InNbPt2 [P4/mmm] was studied in SCAN+rVV10 (remark: doubtful), where its mean Fermi velocity equals 4.465 10⁵ m/s. Mn2C [Pnnm] (spins up-up-down-down) was studied in r2SCAN, where its net magnetic moment equals 0.00 μB/atom. In the lab, unstrained Sr2Fe2O5 (Pnma) shows an ordered moment of 4.5 μB (for Fe, 77 K). Sr2Fe2O5 [Pbcm] (+1.6% uniaxial strain along [010]) was studied in PBEsol, where its density of states within about 0.4 eV of the Fermi level equals 0.438 states/eV per atom, its spin polarisation near the Fermi level equals -37.44 %, its largest spin moment on one atom equals 3.405 μB, its energy relative to the unstrained cell equals 1.020 meV/atom and its uniaxial stress, positive in tension equals 1.651 GPa. CuS₂C₂O₆F₆ [P-1, no. 2] (-1.5% uniaxial strain along [010], other dimensions held) was studied in PBEsol+DMFT, where its largest lasting moment of a d shell in the paramagnet equals 0.952 μB and its largest instantaneous moment of a d shell equals 0.982 μB. Within PET-MAD-S 1.6 (machine-learned potential), BaCdAsF [P4/nmm, no. 129] (+1.5% uniaxial strain along [001]) is found to have a volume of 23.6 Å³/atom. BaAg₂Al [Cmcm, no. 63] was studied in MACE-MPA-0 (machine-learned potential), where its formation energy equals -0.23 eV/atom. MgAl2O4 [Cmce] was studied in PBEsol, where its mean electron effective mass equals 0.36 m_e. C6H2F4O2 [P21/c] (+3% biaxial strain in the (010) plane, other dimensions held) was studied in MS1, where its mean electron effective mass equals 0.63 m_e. In the lab, CoSn (P6/mmm) shows a band gap of 0 eV (metallic, no gap). Within PBEsol, CoSn [Pm-3m, no. 221] is found to have a calculated band gap of 0.00 eV. Within PBEsol, Zr2TaMn3 [P4/mmm] (-0.8% uniaxial strain along [001]) is found to have a mean transverse strain of 0.215 %. Within PBEsol, Zr₂Nb₂Ta₄SiGe₃ [I4mm, no. 107] (+0.8% uniaxial strain along [001]) is found to have a density of states within about 0.4 eV of the Fermi level of 0.455 states/eV per atom, an energy relative to the unstrained cell of 1.094 meV/atom and a uniaxial stress, positive in tension of 2.591 GPa. Within SCAN, YGe₂ [P6/mmm, no. 191] (on the lattice of YSi2) is found to have a density of states within about 0.2 eV of the Fermi level of 0.527 states/eV per atom and a mean Fermi velocity of 7.430 10⁵ m/s. W₄Nb₃ReSn₄ [Amm2, no. 38] was studied in PET-OMat-S (machine-learned potential), where its lowest optical phonon at the zone centre (negative if imaginary) equals 50.83 cm⁻¹. Within SOGGA11, MgZrSe₂ [P6₃/mmc, no. 194] is found to have a lowest optical phonon at the zone centre (negative if imaginary) of 64.33 cm⁻¹. Within PBEsol+D3, C₆N₆O₃ [P2₁, no. 4] (+1.5% biaxial strain in the (001) plane) (remark: doubtful) is found to have a hole mass (harmonic mean over directions) of 5.359 m_e. Within r2SCAN, Cu3Ga2 [P-3m1] is found to have a density of 7.840 g/cm³, a mean distance to the nearest neighbour of 2.454 Å, a lattice constant a of 4.052 Å, a lattice constant c of 4.918 Å and a mean distance from the Cu site to its first shell of neighbours of 2.569 Å.